Within DFT-PBE, ZrTi4V2N7 in R3m (+1% biaxial strain in the (0001) plane) (remark: doubtful) is found to have an elastic strain energy of 3.187 meV/atom. Within Tersoff (force field), zinc-blende GaN in F-43m (+0.75% uniaxial strain along [111]) is found to have an elastic strain energy of 0.636 meV/atom and a uniaxial tensile stress (negative in compression) of 2.397 GPa. Within PBE+D3, a nanosheet of Sb$_{2}$STe$_{2}$ (isotropic in-plane strain of +2.25%) is found to have an elastic strain energy of 7.974 meV/atom and a mean in-plane stress (σ$_{xx}$ + σ$_{yy}$)/2 (negative in compression) of 1.789 N/m. Within DFT-PBEsol, MgZnSn$_{2}$O$_{6}$ in R3 is found to have a K$_{0}$ of 156 GPa. Within SevenNet-0 (machine-learned potential), face-centered cubic niobium (remark: doubtful: the cell is unstable against strain in DFT) is found to have an elastic stiffness coefficient c$_{11}$ of 159.5 GPa, an elastic stiffness coefficient c$_{12}$ of 172.3 GPa and an elastic stiffness coefficient c$_{44}$ of -11.72 GPa. Ba$_{3}$SrTi$_{2}$O$_{8}$ in Amm2 was studied in DFT (r2SCAN) (remark: doubtful), where its electron effective mass equals 0.70 m₀. Within DFT-PBE, fluorite-type cobalt disilicide in Fm$\bar{3}$m ([001]–[110] shear strain: +1.5%) is found to have a mean nearest-neighbour distance of 2.314 Å, a smallest first-neighbour distance of cobalt of 2.314 Å and a maximum distance from Co to its first-shell neighbors of 2.327 Å. Within DFT-PBEsol, cobalt antimony sulfide in P2$_{1}$3 (under biaxial strain of -0.8% in the (001) plane) is found to have a lowest ω$_{opt}$(Γ) (< 0 if imaginary) of 114.2 cm^-1. BaSrH$_{4}$ in P4/mmm was studied in DFT-PBEsol, where its lowest ω$_{opt}$(Γ) (< 0 if imaginary) equals 92.46 cm^-1. Within PBE+D3(BJ), selenium in C2/m (remark: doubtful) is found to have an electronic DOS in a window of about ±0.2 eV centered on the Fermi energy of 0.157 states/eV per atom. Within PET-OMat-S (machine-learned potential), NbInBi in Cc is found to have a V/N of 24.1 Å^3/atom. PbZnSeTe in Pmm2 (cell parameters taken from CdZnSeTe) was studied in hybrid DFT (HSE06), where its computed VBM–CBM gap equals 0.00 eV. Zr4CAs4 in I4/mmm (+3% biaxial strain in the (001) plane) was studied in DFT-PBEsol, where its V/N equals 26.3 Å^3/atom. Within DFT-PBE, lutetium tantalate in P$\bar{4}$m2 (remark: without LO-TO splitting) is found to have a highest Γ-point phonon frequency of 648 cm^-1. Within MACE-MPA-0 (machine-learned potential), HgMnTe$_{2}$ in P$\bar{4}$m2 is found to have a V/N of 34.8 Å^3/atom. A sheet of SnZrF6 (+0.5% biaxial strain in its plane) was studied in DFT-PBEsol, where its ionization energy equals 7.02 eV. Within r2SCAN+D3(BJ), TaV₂ReS₈ in P2/m, No. 10 is found to have a computed VBM–CBM gap of 0.00 eV. Within DFT-PBEsol, Ba$_{2}$HfZrO$_{6}$ in P4/mmm (+2.25% [001] uniaxial strain) (remark: doubtful) is found to have a maximum distance from Hf to its first-shell neighbors of 2.116 Å. ScSi$_{2}$TaO$_{8}$ in I$\bar{4}$ was studied in MACE-MPA-0 (machine-learned potential), where its elastic stiffness coefficient c$_{44}$ equals 65.94 GPa, its VRH Poisson's ratio equals 0.308, its longitudinal sound velocity v$_{l}$ (polycrystalline) equals 7.607 km/s, its shear sound speed (polycrystalline) equals 4.005 km/s and its θ$_{D}$ from the mean sound velocity equals 624.4 K. AgPd$_{2}$Sn in F$\bar{4}$3m was studied in DFT (LDA), where its ΔE$_{f}$ equals -0.29 eV atom⁻¹. rutile-type zirconia (under biaxial strain of -1% in the (001) plane) was studied in DFT-PBEsol (remark: without LO-TO splitting), where its highest Γ-point phonon frequency equals 786 cm^-1. Experiment gives unstrained ZrO2 (monoclinic, P21/c) a highest zone-centre phonon of 753 cm⁻¹ (powder, Raman spectroscopy). rocksalt titanium nitride in Fm$\bar{3}$m was studied in rVV10, where its V/N equals 9.8 Å^3/atom. Experiment gives it a volume of 9.51 Å³/atom (diffraction). spinel CdY$_{2}$S$_{4}$ in Fd$\bar{3}$m was studied in optB88-vdW, where its V/N equals 25.6 Å^3/atom. Within rigid-ion Morse (force field), GeSiO$_{4}$ in I4$_{1}$md (+1.5% [001] uniaxial strain) is found to have an elastic strain energy of 2.663 meV/atom and a uniaxial tensile stress (negative in compression) of 6.247 GPa.